Calculations on RbLiHgF6 (P312) with MS-B86bl yield a density of states within about 0.4 eV of the Fermi energy of 0.607 states/eV per atom.
Calculations on the (11-20) face of MoRu4Co (P-6m2) (4.0 Å film) with r2SCAN+rVV10 yield a magnetization M of 0.59 Bohr magnetons per atom.
With DFT-HSE06, we obtain for the (100) face of Pd8SbSe2 (C2/m) (20.9 Å film) a density of states within about 0.2 eV of the Fermi energy of 0.315 states/eV per atom.
With DFT-r2SCAN, we obtain for bismuth at the tellurium position (Bi(Te)) (next to 4 Hg) in ordered Cd0.2Hg0.8Se0.4Te0.6 (F222) (1 in 9) an energy of substitution of 1.38 eV.
With MACE-MPA-0 (machine-learned potential), we obtain for gallium at the indium position (Ga(In)) (site 2 of 2) in Mg12RhIn3 (P4/mmm) (1 in 6) an energy of substitution of -0.01 eV.
With DFT-PBEsol, we obtain for the (110) face of TaWCr2 (Fm-3m) (4.3 Å film) a density of states within about 0.2 eV of the Fermi energy of 1.332 states/eV per atom.
In experiments on bulk AgInSe2 (I-42d), the band gap is 1.23 eV (approximate value). With DFT-PBEsol, we obtain for the (010) face of orthorhombic AISe (8.5 Å film) a calculated lowest direct bandgap of 1.018 eV.
With r2SCANh, we obtain for a neutral O vacancy (next to 1 Ge) in La2GeMoO8 (I-4) (24-atom cell) a calculated maximum gap around the Fermi energy of 1.796 eV and a calculated HOMO-LUMO energy gap ΔEHL of 1.796 eV.
Experimentally, K2Ag2GeSe4 (Fddd) has a = 6.613, b = 13.776, c = 21.822 Å (on the paper's own axes). With DFT-r2SCAN, we obtain for K2Ag2GeSe4 (Fddd) a lattice constant a of 6.639 Å, a unit cell dimension b of 13.88 Å and a unit-cell edge length c of 21.88 Å.
With MACE-MPA-0 (machine-learned potential), we obtain for a neutral O interstitial in ScPd14Ag (P4/mmm) (32-atom cell, from the pure elements) a formation enthalpy of 0.12 eV.
With r2SCAN+D3(BJ)-ATM, we obtain for the (11-20) face of AgZnGa (P3m1) (8.8 Å film) a calculated band gap of 0.00 eV.
With DFT (LDA), we obtain for the (001) face of ordered Ga0.5Al0.5P (P2/m) (6.5 Å film) an ionization energy of 5.66 eV.
Calculations on Au3O4 (P21/c) with DFT-HSE06 yield a density of states within about 0.4 eV of the Fermi energy of 0.293 states/eV per atom.
Calculations on the (010) face of CsVCl6 (C2/m) (10.3 Å film) with DFT-r2SCAN yield a conduction band minimum below the vacuum level of 6.40 eV.
Calculations on the (11-20) face of CsHgTlCl6 (P312) (13.7 Å film) with r2SCAN+rVV10 yield an ionization energy of 7.67 eV.
Calculations on the (110) face of TaPt (Pmma) (9.5 Å film) with DFT-r2SCAN yield an E_surf of 2.52 J m-2.
Calculations on the (001) face of HfCoSi (Pnma) (7.0 Å film) with BEEF-vdW (remark: doubtful: it includes the strain energy of another functional's geometry) yield an E_surf of 2.75 J m-2.
With DFT-HSE06, we obtain for a (001) film of SrCuSn2 (about 9 Å thick, with Al for the outermost Sn) a workfunction of 3.65 eV.
With DFT (LDA), we obtain for lead at the antimony position (Pb(Sb)) (site 2 of 2) in a sheet of InSbSe (1 in 12) (remark: doubtful: it includes the strain energy of another functional's geometry) an energy of substitution of 0.99 eV.
Calculations on a neutral gallium antisite on the antimony site (Ga(Sb)) (site 1 of 2) in Ga8N3P3Sb2 (Pm) (32-atom cell, from the pure elements) with r2SCAN+SOC (remark: doubtful: it includes the strain energy of another functional's geometry) yield a formation enthalpy of 0.53 eV.
With DFT-PBEsol, we obtain for tungsten at the manganese position (W(Mn)) in MnAl6 (Cmcm) (1 in 4) a density of states within about 0.4 eV of the Fermi energy of 0.388 states/eV per atom.
Calculations on Fr2ThI6 (P-3m1) with DFT-PBEsol (remark: doubtful) yield a me* of 1.64 m₀.
With DFT-PBEsol, we obtain for Mg5AgSn4 (P4/mmm) (remark: without LO-TO splitting) a highest-frequency Γ mode without LO–TO splitting of 218 1/cm.
With DFT-r2SCAN, we obtain for Sr5Pd2Sn (Fmmm) a density of states within about 0.4 eV of the Fermi energy of 0.562 states/eV per atom.